| Compound | Symmetry | Theory | Vibrationally corrected r²SCAN volume at 300 K [Å^3/atom] | measured |
|---|---|---|---|---|
| La3AlO6 | Cmc21 | r2SCAN, at 300 K with vibrations | 15.73 | - |
| Ruddlesden-Popper Ba2SnO4 | I4/mmm | r2SCAN, at 300 K with vibrations | 16.65 | volume = 16.17 Å³/atom (diffraction) |